Computed values

formula & symmetry & experiment & functional & incompressibility [GPa] \\
\hline
BaBS$_3$ & P1, triclinic & - & r2SCAN meta-GGA & 27 \\
NaSnGaF$_6$ & P312, trigonal & - & DFT (PBEsol) & 59 \\
W$_2$CSi & Imm2, orthorhombic & - & PET-MAD-S 1.6 (machine-learned potential) & 271 \\
ZnBAlS4 & I-4 & - & DFT (PBEsol) & 65 \\
Ag2InGaGeO6 & C2 & - & B3LYP & 105 \\
SnGe5N8 & F-43m & - & PET-MAD-S 1.6 (machine-learned potential) & 222 \\
barium fluosilicate (BaSiF$_6$) & Fm-3m, cubic & - & vdW-DF-cx & 50 \\
scheelite-type ScVO4 & I41/a & ScVO4 (zircon, I41/amd): bulk modulus = 178 GPa (300 K, high-pressure powder XRD) & r2SCAN meta-GGA & 175 \\